Computed values

Crystal, Symmetry, Theory, Remark, Volume [Å3/atom], experiment
CoSiO3, Pmma, rVV10, doubtful: the cell isn't fully relaxed, 12.1, CoSiO3 (Pbca): volume = 10.62 Å³/atom (diffraction)
rhombohedral CuInSi2O6, R32, SG4, -, 8.8, -
WC-type ZrSe, P-6m2, GFN1-xTB (tight binding), -, 22.3, -
trigonal CaYAu2Ge2, P-3m1, DFT (PBEsol), -, 20.9, -
orthorhombic Cd2TlPN4, Pmn21, DFT (PBEsol), -, 13.7, -
monoclinic Sr2GeO4, P21/m, r2SCAN meta-GGA, -, 15.7, -
GaAl3N4, P-4m2, rSCAN, -, 10.6, -
LaCu2GeSi, I4mm, r2SCAN meta-GGA, -, 17.5, -